monoclinic ordered Hf₀.₅Ti₀.₅O₂(001) slab [P2/c], 7.6 Å thick / DFT (PBE) / ionization energy: 6.48 eV
HfSSe [P-3m1], sheet, 4 layers / DFT-LDA / ionization energy: 5.89 eV
tetragonal Pb₂MgSeTe₂(110) slab [I4mm], 6.3 Å thick / DFT (PBEsol) / ionization energy: 4.70 eV
rutile HfO2 [P42/mnm], (110) surface, 10.1 Å film / DFT-LDA / ionization energy: 7.25 eV
monoclinic Pt₃SSe₅ [Cm], two-dimensional (2D) nanosheet, 1-layer / DFT-LDA (remark: doubtful) / ionization energy: 5.79 eV
monoclinic zinc tungstate [C2/c], two-dimensional (2D) nanosheet, N = 2 layers / r2SCAN0 / ionization energy: 9.34 eV
monoclinic ordered Sn₀.₅Ge₀.₅SSe [P2/m], two-dimensional (2D) nanosheet, 1-layer / PBE+D3(BJ) / ionization energy: 5.79 eV
orthorhombic MoReS₂Te₂(110) slab [Imm2], 10.0 Å thick / DFT (PBEsol) / ionization energy: 4.72 eV
monoclinic MnSbS₂Br(010) slab [C2/m], 5.7 Å thick / DFT (PBE) / ionization energy: 4.51 eV
orthorhombic ordered SnS₁.₅Se₀.₅ [Pmc2₁], two-dimensional (2D) nanosheet, 1-layer / revTPSS (remark: doubtful) / ionization energy: 6.49 eV
Bi₃SbTe₆, neutral Te-site vacancy (V_Te) (site 4 of 6) in a sheet, periodic cell with 20 atoms / PBEsol+D3(BJ) / ionization energy: 4.59 eV
orthorhombic Sn₃MgO₄ [Amm2], two-dimensional (2D) nanosheet, 1-layer / vdW-DF (remark: doubtful) / ionization energy: 4.60 eV
HfZrS4 [I-4m2], (100) surface, 7.6 Å film / DFT (r2SCAN) / ionization energy: 5.96 eV
trigonal indium oxide(0001) slab [P3₁21], 4.9 Å thick / DFT (PBEsol) / ionization energy: 6.75 eV [experiment: In2O3 (Ia-3): ionisation energy = 8.15 eV]
rhombohedral CaHfO₂F₂(112̄0) slab [R3m], 5.6 Å thick / HSE06@PBE / ionization energy: 8.45 eV
hexagonal yttrium oxide(0001) slab [P3̄m1], 17.7 Å thick / DFT (PBE) / ionization energy: 6.29 eV
zirconia, (100)-oriented film, about 8 Å thick, with sulfur in place of the outermost oxygen / SCAN / ionization energy: 6.87 eV
rhombohedral ordered Mg₀.₂Cd₀.₈Se(112̄0) slab [R3m], 4.4 Å thick / PBEsol+D3 / ionization energy: 5.89 eV
K2ClBr [R-3m], (11-20) surface, 9.2 Å film / PBE+D4 / ionization energy: 5.66 eV
galena (lead sulfide) [Fm3̄m], (001)-oriented surface, 11.8 Å thick / DFT (PBE) / ionization energy: 4.36 eV [experiment: PbS (Fm-3m): ionisation energy = 5 eV (photoemission threshold)]
orthorhombic Ge₂N₂O(110) slab [Imm2], 5.9 Å thick / HSE06@PBE / ionization energy: 7.32 eV
Ga6TeSe5, sheet / revPBE (remark: doubtful) / ionization energy: 5.39 eV
4H-tin disulfide, two-dimensional (2D) nanosheet, N = 3 layers / rSCAN / ionization energy: 7.11 eV [experiment: SnS2 (P-3m1): ionisation energy = 6.54 eV]
orthorhombic tin monoxide [Pmn2₁], two-dimensional (2D) nanosheet, N = 4 layers / DFT-LDA / ionization energy: 5.19 eV [experiment: SnO (P4/nmm): ionisation energy = 4.65 eV (film, p-type, measured in air, photoelectron spectroscopy in air)]
tetragonal CdHfAs₂O₈(100) slab [I4̄m2], 6.9 Å thick / DFT (PBE) / ionization energy: 7.54 eV
Sc2Sb2Se3Te3, sheet / DFT (r2SCAN) (remark: doubtful) / ionization energy: 5.50 eV
α-GeSe [Pnma], sheet, 4 layers / PBE0@PBE / ionization energy: 5.16 eV [experiment: GeSe (orthorhombic (GeS-type, Pnma)): ionisation energy = 5.47 eV (photoemission)]
monoclinic ordered Ga₀.₆Al₀.₄P(010) slab [Cm], 7.7 Å thick / DFT (PBE) / ionization energy: 5.53 eV
SC16 gallium arsenide(001) slab, 10.6 Å thick / DFT-LDA / ionization energy: 4.92 eV [experiment: GaAs (F-43m): ionisation energy = 5.55 eV ((001) face, c(2x8) reconstruction, work function plus Fermi level position)]
orthorhombic HfSnS₄(110) slab [Imma], 5.1 Å thick / DFT (PBEsol) / ionization energy: 5.99 eV
stishovite (silica), (110)-oriented surface, 12.0 Å thick / PBE+D3 / ionization energy: 7.99 eV [experiment: SiO2 (amorphous): ionisation energy = 9.4 eV]
beta-silicon nitride(0001) slab, 4.4 Å thick / DFT (r2SCAN) / ionization energy: 6.03 eV